Simulation summary

| Crystal | Symmetry | measured | Method | Result |
|---|---|---|---|---|
| Ba2Sr3Sc4Rh2Si2O10 | I4/mmm | - | GGA-PBEsol | formation energy from the elements -2.8 eV per atom |
| Ba2Zr7O16 | P63/m | - | r2SCAN meta-GGA | formation energy from the elements -3.6 eV per atom |
| NiCrO4 | Cmcm | - | r2SCAN+U+rVV10 | density ρ 4.26 g/cm3; energy above the convex hull of competing phases -84 meV/atom |
| Nb6I13F | C2221 | - | HSE06 hybrid DFT | calculated VBM–CBM gap 0.9 eV |
| SrZnO2 | P-4m2 | SrZnO2 (Pnma): volume = 13.90 Å³/atom (diffraction) | r2SCAN meta-GGA | volume 14 Å³/atom |
| Tl2Mg10Cd4InAlSe16 | Pm | - | r2SCAN meta-GGA | magnetic moment per atom 0.0 μB/atom |
| Ba2Pt | R-3m | - | r2SCAN+rVV10 | formation energy from the elements -0.7 eV per atom |
| KSr2La2BiCu3O10 | P-1 | - | r2SCAN meta-GGA | average surface energy of the equilibrium crystal shape 0.30 J/m²; Wulff area ratio A_{hkl}/A_total for the dominant form 78 %; flatness of the Wulff polyhedron 6.22; elongation of the equilibrium crystal habit 1.23; Wulff crystal sphericity 0.52; formation energy of a 5 nm nanoparticle -2.102 eV per atom |